crystal	space group	case	functional	remark	net moment [μB/atom]	measured
ZrWCoSi₂	I-4m2, tetragonal	+3% (001) biaxial strain	PBEsol	-	0.16	-
RbKMoCl₄Br₂	C2, monoclinic	under uniaxial strain of -2.4% in the [001] direction	PBEsol	-	0.22	-
CuCoSb₂O₇	C2, monoclinic	8 GPa	PBEsol	-	0.18	-
YFeIn	C2/m, monoclinic	8 GPa	LDA	-	0.13	-
VPt₃	P6₃/mmc, hexagonal	-	r2SCAN	doubtful: two programs disagree under PBEsol	0.28	VPt3 (Pm-3m): saturation moment per atom 0.025 μB (4.2 K, high-field magnetization to 150 kOe)
Ca2Co3P	R-3m	-	LDA	-	0.12	-
Mn2Ti3GaS8	R-3m	on the lattice of Mn2Cr3GaS8	PBEsol	-	0.58	-
VSe	P6₃/mmc, hexagonal	-1% (0001) biaxial strain	PBEsol	not the ground state	0.98	-
USb	Pm-3m, cubic	-	MS0	-	1.46	-
BaCo₂Si	P6₃/mmc, hexagonal	-	HISS	-	0.97	-
Tl2CoSnTe4	I-42m	-	HSE06	-	0.00	-
Mn₂Fe₃Ni₅	P4/mmm, tetragonal	-	WC	-	1.27	-